Al4InP4As (Imm2) was studied in SOGGA11, where its polycrystalline transverse sound velocity equals 3.268 km s⁻¹ and its Debye temperature Θ_D from the average sound velocity equals 389.2 K.
Within MACE-MPA-0 (machine-learned potential), Cd2GeSe4 (P1) is found to have a polycrystalline transverse sound velocity of 1.447 km s⁻¹ and a Debye temperature Θ_D from the average sound velocity of 155.9 K.
Within MACE-MPA-0+D3(BJ) (machine-learned potential), Cs2Cu2HfSe4 (P1) is found to have a polycrystalline transverse sound velocity of 1.340 km s⁻¹ and a Debye temperature Θ_D from the average sound velocity of 145.1 K.
SnAlLiSc (Pmmm) (using the ScAgAlSn cell parameters) was studied in PBEsol, where its polycrystalline transverse sound velocity equals 3.377 km s⁻¹ and its Debye temperature Θ_D from the average sound velocity equals 416.0 K.
Within PBEsol, CrRhGa (P3m1) (remark: doubtful) is found to have a polycrystalline transverse sound velocity of 2.688 km s⁻¹ and a Debye temperature Θ_D from the average sound velocity of 380.5 K.
Fe3Mn8Nb (P3m1) was studied in PBEsol (remark: doubtful), where its polycrystalline transverse sound velocity equals 3.553 km s⁻¹ and its Debye temperature Θ_D from the average sound velocity equals 527.3 K.
RaO (P63mc) was studied in GAM, where its polycrystalline transverse sound velocity equals 1.226 km s⁻¹ and its Debye temperature Θ_D from the average sound velocity equals 132.8 K.
Al3CoRh2 (P4/mmm) was studied in r2SCAN, where its polycrystalline transverse sound velocity equals 4.008 km s⁻¹ and its Debye temperature Θ_D from the average sound velocity equals 569.1 K.
Within PET-MAD-S 1.6+D3(BJ) (machine-learned potential), Zn3CdSe3Te (Imm2) is found to have a polycrystalline transverse sound velocity of 2.060 km s⁻¹ and a Debye temperature Θ_D from the average sound velocity of 234.2 K.
Within r2SCAN, CoIrZr2 (R-3m) is found to have a polycrystalline transverse sound velocity of 2.428 km s⁻¹ and a Debye temperature Θ_D from the average sound velocity of 313.8 K.
B5P2AsSb2 (R3m) (R3m chemical order, 12% hetero-pairs) was studied in PET-OMAD-S (machine-learned potential), where its polycrystalline transverse sound velocity equals 4.293 km s⁻¹ and its Debye temperature Θ_D from the average sound velocity equals 580.9 K.
Within r2SCAN, NiMn4C2As (P-6m2) is found to have a polycrystalline transverse sound velocity of 3.151 km s⁻¹ and a Debye temperature Θ_D from the average sound velocity of 469.3 K.
Ga4Ru5Mn (P4/mmm) (using the MnCo5Ga4 cell parameters) was studied in r2SCAN, where its polycrystalline transverse sound velocity equals 3.837 km s⁻¹ and its Debye temperature Θ_D from the average sound velocity equals 563.2 K.
Al5As4P (I-4) was studied in PBEsol, where its polycrystalline transverse sound velocity equals 3.427 km s⁻¹ and its Debye temperature Θ_D from the average sound velocity equals 402.6 K.
PdTiSi (P6_3mc) was studied in HSE06, where its polycrystalline transverse sound velocity equals 3.316 km s⁻¹ and its Debye temperature Θ_D from the average sound velocity equals 446.9 K.
Within r2SCAN, TaPtSi (Cmcm) is found to have a polycrystalline transverse sound velocity of 2.500 km s⁻¹ and a Debye temperature Θ_D from the average sound velocity of 336.7 K. When TaPtSi (Pnma) is measured, the Debye temperature is 318 K (polycrystal, calorimetric, low-temperature specific heat).
Ni2CrAlC (P4/mmm) was studied in PBEsol, where its polycrystalline transverse sound velocity equals 4.066 km s⁻¹ and its Debye temperature Θ_D from the average sound velocity equals 614.6 K.
Within PBEsol, CaSbO3 (C2/m) is found to have a polycrystalline transverse sound velocity of 3.159 km s⁻¹ and a Debye temperature Θ_D from the average sound velocity of 443.4 K.
SnGe11 (C222) was studied in GFN1-xTB (tight binding), where its polycrystalline transverse sound velocity equals 2.531 km s⁻¹ and its Debye temperature Θ_D from the average sound velocity equals 288.2 K.
In9LaCa2 (I4/mmm) (I4/mmm chemical order, 67% hetero-pairs) was studied in MACE-MPA-0 (machine-learned potential), where its polycrystalline transverse sound velocity equals 1.812 km s⁻¹ and its Debye temperature Θ_D from the average sound velocity equals 199.8 K.
TlCdZnAgS4 (Aem2) was studied in PET-OMat-S+D3(BJ) (machine-learned potential), where its polycrystalline transverse sound velocity equals 1.740 km s⁻¹ and its Debye temperature Θ_D from the average sound velocity equals 203.5 K.
Mo5Mn4Ta (P4/mmm) was studied in PBEsol, where its polycrystalline transverse sound velocity equals 2.459 km s⁻¹ and its Debye temperature Θ_D from the average sound velocity equals 344.7 K.
Within PBEsol, InAlAg2O4 (P2/m) is found to have a polycrystalline transverse sound velocity of 2.569 km s⁻¹ and a Debye temperature Θ_D from the average sound velocity of 368.8 K.
MgMnRu2 (R-3m) was studied in PBEsol, where its polycrystalline transverse sound velocity equals 2.877 km s⁻¹ and its Debye temperature Θ_D from the average sound velocity equals 405.1 K.
Within MEAM (force field), Ni3Co3FeMn (Cccm) is found to have a polycrystalline transverse sound velocity of 3.087 km s⁻¹ and a Debye temperature Θ_D from the average sound velocity of 459.3 K.
Within PBEsol, Cd3BeSeTe3 (Amm2) is found to have a polycrystalline transverse sound velocity of 1.773 km s⁻¹ and a Debye temperature Θ_D from the average sound velocity of 191.7 K.
Within SevenNet-0+D3(BJ) (machine-learned potential), Ag2CaSrO4 (C2/m) is found to have a polycrystalline transverse sound velocity of 2.390 km s⁻¹ and a Debye temperature Θ_D from the average sound velocity of 327.9 K.
Within PET-OMat-S (machine-learned potential), PdRhLa2B2N2 (C2) is found to have a polycrystalline transverse sound velocity of 2.850 km s⁻¹ and a Debye temperature Θ_D from the average sound velocity of 390.3 K.
Within PBEsol, face-centered cubic Ti is found to have a polycrystalline transverse sound velocity of 2.791 km s⁻¹ and a Debye temperature Θ_D from the average sound velocity of 365.8 K. Measurements on Ti (P63/mmc) find a transverse speed of sound of 3182 m/s (293 K). Measurements on Ti (α, A3, P63/mmc) find a Debye temperature of 415 K.
Within r2SCAN, Cr2SrO5 (P2_1/m) is found to have a polycrystalline transverse sound velocity of 3.315 km s⁻¹ and a Debye temperature Θ_D from the average sound velocity of 467.3 K.
Within PET-MAD-S 1.6 (machine-learned potential), GaAg2ScS4 (C2) (C2 ordered phase) is found to have a polycrystalline transverse sound velocity of 1.733 km s⁻¹ and a Debye temperature Θ_D from the average sound velocity of 205.9 K.
Ce3ZnN (P4/mmm) (on the lattice of La3ZnN) was studied in PBEsol, where its polycrystalline transverse sound velocity equals 1.880 km s⁻¹ and its Debye temperature Θ_D from the average sound velocity equals 215.9 K.